Calculated properties

- In2GaAlSb4 in P3m1, -2.4% biaxial strain in the (11-20) plane: DFT-PBE lattice parameter a 4.470 Å, c-axis length 14.60 Å, calculated density 5.237 g/cm^3, nearest-neighbor distance averaged over all atoms 2.720 Å, shortest Al–neighbor distance in the first coordination shell 2.667 Å, maximum distance from Al to its first-shell neighbors 2.737 Å
- TaTe2 in P63/mmc: PBE+D3(BJ) mean density of states in a window of roughly ±0.2 eV centred on E_F 0.759 states/eV per atom, direction-averaged ω_p 3.023 eV, in-plane Drude plasma frequency 3.435 eV, intraband plasma energy for polarisation parallel to the c axis 1.954 eV, direction-averaged ρλ 18.47 10⁻¹⁶ Ω m², ab-plane ρ × λ 14.38 10⁻¹⁶ Ω m² [experiment: TaTe2 (C2/m): plasma energy = 2.83 eV (in the basal plane, 300 K, ab-plane reflectance)]
- PbSi2C2Sn in P3m1, -2.4% uniaxial strain along [0001]: rev-vdW-DF2 atomic volume 16.3 Å3/atom
- BN in Fm-3m: DFT-PBEsol K_0 401 GPa [experiment: BN (4-coordinate): bulk modulus = 369 GPa]